Calculated properties

- aluminum nitride AlN (P6_3/mmc): LDA static ε_r 17.8; vs measured: AlN (P63mc): static permittivity = 8.7 (ceramic, at 1 MHz)
- TiZrLi4Si2O10 (P4mm), -2.4% equibiaxial strain in (001): LAK harmonic average of the effective mass of holes over crystal directions 1.685 m_0, ΔE vs. the undeformed cell 9.102 meV per atom, mean in-plane stress σ_∥ (positive = tensile) -5.594 GPa
- NaMgAs (P4/nmm): LDA cell volume per atom 22.1 Å³ per atom; vs measured: volume = 23.26 Å³/atom (diffraction)
- ZrSSe, nanosheet, lattice parameters set to SnSSe values: HSE06@PBE calculated band gap 1.80 eV
- PbAl2ZrO6 (P4/mmm), at 4 GPa: PBEsol calculated lowest direct band-gap energy E_dir 2.651 eV
- barium gallium hydride BaGa2H2 (P-3m1), +1.5% axial strain in the [0001] direction: PBEsol cell volume per atom 17.0 Å³ per atom; vs measured: unstrained BaGa2H2 (P-3m1): volume = 17.40 Å³/atom (diffraction)
- CsNaH2O2 (Pm): PBEsol CBM effective mass 0.48 m_0
- ZrNiCu (P-62m), -0.75% uniaxial strain along [1-100]: PBE cell parameter a 6.725 Å, c-axis lattice parameter 3.457 Å, ρ_calc 7.821 g cm⁻³, ⟨d_NN⟩ 2.545 Å, minimum first-shell distance around Zr 2.684 Å, longest Zr–neighbour distance in the first coordination sphere 2.939 Å